DFT results

Formula	Symmetry	Case	observed	Method	Remark	Volume [Å³ per atom]
cubic Tl2SnCl6	Fm-3m	-	volume 27.53 Å³/atom (diffraction)	DFT-r2SCAN	-	27.8
trigonal TlPtBiO6	P312	-	-	DFT-PBEsol	-	13.2
orthorhombic HfBi2	Pnma	-	-	MACE-MPA-0 (machine-learned potential)	-	26.9
tetragonal CaScAl6	P4/mmm	(001) biaxial strain, ε = -3%	-	DFT-r2SCAN	-	17.4
tetragonal SrCuV2F11	I4/m	-	-	PBE+U	-	11.6
hexagonal Hf6VSb2	P-62m	-	-	DFT-r2SCAN	-	21.0
fluorite-type PtSn2	Fm-3m	-	volume 22.25 Å³/atom (diffraction)	HISS+SOC	-	22.1
Pb4Sn3Se7	R3m	-	-	SevenNet-0 (machine-learned potential)	-	29.1
tetragonal Sc4In3N7	I4/mmm	(001) biaxial strain, ε = -0.5%	-	PET-MAD-S 1.6 (machine-learned potential)	-	11.8
trigonal Ca2PbBr6	P-31m	-	-	PBEsol+D3(BJ)	-	30.5
hexagonal YGa2	P6/mmm	-	volume 21.10 Å³/atom (diffraction)	MACE-MPA-0 (machine-learned potential)	-	21.2
NaYZn2Ga2	P-3m1	-	-	DFT-PBEsol	-	19.8
orthorhombic ordered Zn0.2Hg0.8S0.4Se0.6	Imm2	-	-	DFT-r2SCAN	-	26.8
SrHfO3	Cmcm	-1% uniaxial strain along [100]	-	PET-OMAD-S (machine-learned potential)	-	20.4
orthorhombic LaPt4In	Cmmm	-	-	PET-OMat-S (machine-learned potential)	-	20.0
hexagonal MgHf2B6	P6/mmm	-	-	GAM	-	9.3
tetragonal Hg2CdTe3	I4/mmm	-	-	DFT-PBEsol	-	27.1
HfSn4Se10	P-3m1	-0.75% biaxial strain in the (0001) plane	-	SevenNet-l3i5+D3(BJ) (machine-learned potential)	-	25.7
monoclinic Ag4IrCu3	C2/m	-	-	SevenNet-0 (machine-learned potential)	-	15.5
monoclinic C28H16S2	P2_1/c	P = 3 GPa	C28H16S2 (P21/c) at ambient pressure: volume 10.14 Å³/atom (113 K, diffraction)	HSE06+D3(BJ)	-	8.6
rhombohedral ordered Mg0.2Zn0.8S0.6Se0.4	R3m	-	-	HSE12	-	21.7
monoclinic Cu2HgGeSeTe3	Cm	(001) biaxial strain, ε = +1.2%	-	DFT-PBEsol	-	26.9
rhombohedral SrPd4O8	R-3m	(0001) biaxial strain, ε = -3%	-	DFT-r2SCAN	-	14.7
tetragonal Zr2MnIr2CoAl2	P-4m2	-	-	DFT-r2SCAN	doubtful	15.8
Ta6W	C2/m	+4.5% biaxial strain in the (010) plane	-	DFT-r2SCAN	-	18.5
monoclinic Ir4BSi	C2/m	-	-	MACE-MPA-0 (machine-learned potential)	-	13.9
tetragonal LaRuGe3	I4mm	-	-	DFT-PBEsol	-	19.5
hexagonal ordered Ta0.5Nb0.5C	P-6m2	P = 10 GPa	-	PET-OMAD-S (machine-learned potential)	-	10.6
tetragonal MnRhCoAl	P4_2/mmc	-	-	DFT-r2SCAN	-	12.6
triclinic C6H16CoN10O8	P-1	(001) biaxial strain, ε = +3.6%	unstrained C6H16CoN10O8 (P-1): volume 8.76 Å³/atom (193 K, diffraction)	rVV10	-	9.0
trigonal TiSnTaS6	P3m1	uniaxial [11-20] strain of -1%	-	HSE06+D3(BJ)	-	19.1
tetragonal SnZn4Se5	I4/mmm	P = 5 GPa	-	DFT-r2SCAN	-	19.3